DFT results

DFT (PBEsol) predicts that Y2HfTiO7 (Cm) has a theoretical min. direct gap of 4.327 eV. HSE06@PBE gives PbZnS2 (P-6m2) a theoretical min. direct gap of 1.051 eV. DFT (PBEsol) predicts that Cd5 S2 Se2 Te1 (I-4m2, tetragonal) has a theoretical min. direct gap of 0.419 eV. HSE06 hybrid DFT gives diamond-cubic Ge (Fd-3m, cubic) a theoretical min. direct gap of 0.319 eV. HSE03 predicts that Li1 S2 Sc1 (P3m1, trigonal) (fixed LiAlS2 cell) has a theoretical min. direct gap of 3.181 eV. optB88-vdW gives a sheet of WS2 a theoretical min. direct gap of 1.811 eV. PBE+SOC predicts that rock-salt TlBr (Fm-3m, cubic) (fixed TlI cell) has a theoretical min. direct gap of 2.427 eV. In the lab, unstrained TlBr (Pm-3m) shows a smallest direct gap of 3.05 eV (optical). MS2 gives Au3TaSe2Te2 (Cmm2) a theoretical min. direct gap of 1.275 eV. HSE06@PBE gives Li2 Nb1 O6 Ta1 (R3, rhombohedral) ((0001) in-plane biaxial strain of +2%, no out-of-plane cell relaxation) a theoretical min. direct gap of 5.402 eV. DFT (PBEsol) predicts that As1 Ga1 In1 P1 (Pm, monoclinic) has a theoretical min. direct gap of 0.252 eV. PBE0 predicts that Bi1 Ir2 Nb1 S8 (Pmn2_1, orthorhombic) (-1% (001) biaxial strain) has a theoretical min. direct gap of 1.689 eV. revPBE gives Ca1 O6 Sr1 Ti2 (Cmcm, orthorhombic) a theoretical min. direct gap of 2.013 eV. DFT (PBE) predicts that Ga1 In1 Te3 (Cm, monoclinic) has a theoretical min. direct gap of 0.467 eV. B3LYP predicts that NaInClI (R3m) (at 2 GPa) has a theoretical min. direct gap of 3.765 eV. HSE06@PBE gives willemite-II Si3N4 ((001) in-plane biaxial strain of +3%, no out-of-plane cell relaxation) a theoretical min. direct gap of 5.455 eV. Measurements on unstrained Si3N4 (γ, spinel, Fd-3m) find a band gap of 5.05 eV (direct). HSE06@PBE gives alpha-Ge3N4 (-2.4% (0001) biaxial strain) a theoretical min. direct gap of 4.213 eV.